We ran PET-MAD-S 1.6+D3(BJ) (machine-learned potential) on Hf2PtS5Se [P3m1] (uniaxially strained by -1% along [1-100]) (remark: without LO-TO splitting) and found that its highest optical phonon frequency at Γ is 339 1/cm.
We ran DFT-PBEsol on L10 VIr (remark: without LO-TO splitting) and found that its highest optical phonon frequency at Γ is 247 1/cm.
We ran vdW-DF on Ni3Cu [P4/mmm] and found that its net magnetic moment μ is 0.40 μ_B/atom.
When Sc4PdAg [Cmmm] is calculated with MACE-MPA-0 (machine-learned potential), the compression modulus is 52 GPa.
When PtGe4S2Se3 [R3m] is calculated with DFT-HSE06, the volume per atom is 20.1 Å³ per atom.
We ran HSE03 on Sr3As2 [P-3m1] (lattice parameters set to Sr3P2 values) and found that its theoretical lowest direct band-gap energy E_dir is 1.502 eV.
We ran r²SCAN+D3(BJ) on HfTe2 [P63mc] (at 6 GPa) and found that its volume per atom is 27.0 Å³ per atom.
When Cs2AcLaS3O [Pm] is calculated with DFT-PBEsol, the min. optical phonon freq. at Γ (imag. as negative) is 38.74 1/cm, the direction-averaged optical dielectric constant is 4.607 and the zero-frequency electronic refractive index (directional average) is 2.147.
When Zr2Co2NiIr [C2/m] is calculated with DFT-PBEsol, the volume per atom is 14.1 Å³ per atom.
When Y3PdAg2 [P-3m1] (lattice parameters set to Y3PdZn2 values) is calculated with HSE12s, the density of electronic states g(E) within roughly 0.2 eV on either side of the Fermi level is 0.540 states/eV per atom.
When GaAl5N5P [R3] is calculated with SG4 (remark: without LO-TO splitting), the highest optical phonon frequency at Γ is 702 1/cm.
We ran DFT-PBEsol on MnPtNi4 [Cmmm] (remark: without LO-TO splitting) and found that its highest optical phonon frequency at Γ is 269 1/cm.
When CaAu4P2 [R-3m] is calculated with AM05, the formation energy per atom is -0.25 eV/atom.
When ordered Al1.5Ga0.5YN3 [P-6m2] is calculated with DFT-r2SCAN, the electron effective mass is 0.22 m₀.
When wurtzite InN [P63mc] is calculated with OFR2, the theoretical energy band gap is 0.00 eV. When InN (P63mc) is measured, the band gap is 0.7 eV (photoluminescence).
When Cu2GeTe3 [Imm2] (ε_biax = +1% in the (010) plane) is calculated with DFT-r2SCAN, the lattice parameter a is 4.331 Å, the unit-cell edge length b is 12.57 Å, the c lattice constant is 5.991 Å, the ρ_calc is 5.933 g/cm3, the mean nearest-neighbor separation is 2.580 Å and the shortest Cu nearest-neighbour distance is 2.570 Å. In experiments on Cu2GeTe3 (Imm2), a = 4.212 Å (X-ray powder diffraction, on the paper's own axes). In experiments on unstrained Cu2GeTe3 (tetragonal), the density is 6.05 g/cm³.
We ran DFT-r2SCAN on Y3Ru2Cd [P4/mmm] (lattice parameters set to Y3Ru2In values) and found that its c-axis resistivity–mean free path product is 13.57 10⁻¹⁶ Ω m².
We ran DFT-r2SCAN on ordered MgMnS1.5Te0.5 [Pm] and found that its electron effective mass is 0.83 m₀.
When ZrTiPt2Si2 [P-4m2] (-4.5% biaxial strain in the (001) plane) is calculated with DFT-r2SCAN, the lattice parameter a is 4.045 Å, the c lattice constant is 6.327 Å, the ρ_calc is 9.390 g/cm3, the mean nearest-neighbor separation is 2.552 Å, the shortest Pt nearest-neighbour distance is 2.519 Å and the longest Pt–neighbour distance in the first coordination sphere is 2.618 Å.
When AuAlS2 [I-42d] is calculated with DFT-PBEsol (remark: without LO-TO splitting), the highest optical phonon frequency at Γ is 438 1/cm.
When TaW3Mo4 [Pmmm] (ε_biax = +1.5% in the (100) plane) is calculated with LAK, the density of electronic states g(E) within roughly 0.2 eV on either side of the Fermi level is 0.465 states/eV per atom.
We ran GFN1-xTB (tight binding) on GeC [P-6m2] (ε_biax = -3% in the (0001) plane) and found that its volume per atom is 12.1 Å³ per atom.
We ran HISS on ordered Mg0.25Hg0.75Se0.25Te0.75 [R3m] (ε_biax = -0.8% in the (0001) plane) and found that its theoretical energy band gap is 0.49 eV.
When ordered Mg0.5Hg0.5Te [Pmn2_1] is calculated with r²SCAN-L, the theoretical lowest direct band-gap energy E_dir is 0.693 eV.
When LaAu2InO4 [P-3m1] is calculated with rev-vdW-DF2 (remark: doubtful: the gap is so narrow that the bands may be inverted), the hole effective mass mh* harmonically averaged over directions is 0.755 m₀.
We ran PET-OMat-S (machine-learned potential) on Mo3RhAl4 [Cmmm] and found that its compression modulus is 171 GPa.
When Ag6CuNiIn4 [Cm] is calculated with BLYP (remark: doubtful: it includes the strain energy of another functional's geometry), the formation energy referenced to the Amm2 phases of Ag3CuIn2 and Ag3NiIn2 is 0.049 meV per atom.
We ran HISS+SOC on WN [P6_3mc] and found that its density of electronic states g(E) within roughly 0.4 eV on either side of the Fermi level is 0.240 states/eV per atom.
We ran DD-r²SCANH on CuPbAsO4 [P-1] (ε_biax = +1.5% in the (001) plane) and found that its theoretical energy band gap is 4.05 eV.
When Pd5Mn [Cmmm] is calculated with PBEsol+SOC, the theoretical energy band gap is 0.00 eV.
We ran DFT-r2SCAN on SrGeF6 [Fm-3m] (ε_biax = +2.4% in the (111) plane) and found that its direction-averaged optical dielectric constant is 1.789, its zero-frequency electronic refractive index (directional average) is 1.337 and its birefringence Δn (ne − no) is -0.009.
When HfNi4Au [F-43m] is calculated with PET-OMat-S (machine-learned potential), the polycrystalline P-wave velocity is 4.897 km s⁻¹, the S-wave velocity of the polycrystalline material is 2.626 km s⁻¹ and the Debye temperature ΘD from the average sound velocity is 370.4 K.